Simulation summary

We ran r²SCAN on zirconium(IV) molybdate (Pmn21, No. 31) (ε = +2% along [001], all other strain components zero) and found that its static relative permittivity is 12.0.
We ran r²SCAN on Mg2Zn4Se4STe (P1) and found that its static relative permittivity is 8.7.
When InGaAlBP4 (I-4, No. 82) is calculated with r2SCAN+D3(BJ), the static relative permittivity is 11.3.
When Al5As3Sb2 (Imm2, No. 44) is calculated with GGA-PBEsol (remark: doubtful), the static relative permittivity is 12.6.
When CsLi2F3 (Immm) (on the lattice of RbLi2F3) is calculated with r²SCAN, the static relative permittivity is 7.1.
We ran r²SCAN on delafossite CuAlO2 (R-3m) and found that its static relative permittivity is 9.0. When it is measured, the static permittivity is 5.5 (single crystal, along c, polarized infrared reflectance).
We ran r2SCAN+D3(BJ)-ATM on InAl3PAs3 (Pmm2) (-2% uniaxial strain along [010]) and found that its static relative permittivity is 10.9.
When radium oxide (P63/mmc, No. 194) is calculated with GGA-PBEsol, the static relative permittivity is 28.7.
When cadmium(II) telluride (ε = +4.5% along [110], all other strain components zero) is calculated with r²SCAN (remark: doubtful), the static relative permittivity is 11.6. Measurements on unstrained CdTe (zincblende, F-43m) find a static permittivity of 10.2 (300 K).
We ran r²SCAN on MgZrTiO5 (Cmc21, No. 36) (at a pressure of 8 GPa) and found that its static relative permittivity is 17.2.
When Li2TlBiO4 (I-42m) is calculated with r²SCAN, the static relative permittivity is 22.8.
When Y6MoO12 (R-3, No. 148) (ε = +3% along [11-20], all other strain components zero) is calculated with GGA-PBEsol, the static relative permittivity is 37.9.
We ran r2SCAN+D3(BJ)-ATM on CuAl3As2Te2 (P-4m2, No. 115) (remark: doubtful) and found that its static relative permittivity is 10.2.
We ran r2SCAN+D3(BJ) on orthorhombic ZnSiN2 (Pna21) (-1% biaxial strain in the (001) plane) and found that its static relative permittivity is 9.0.
When CsKSb2SSe3 (P1) (-1.5% biaxial strain in the (001) plane) is calculated with r²SCAN, the static relative permittivity is 16.8.
When Cs2SiCl5Br (I4mm, No. 107) (at the lattice parameters of Cs2GeCl5Br) is calculated with GGA-PBEsol, the static relative permittivity is 6.0.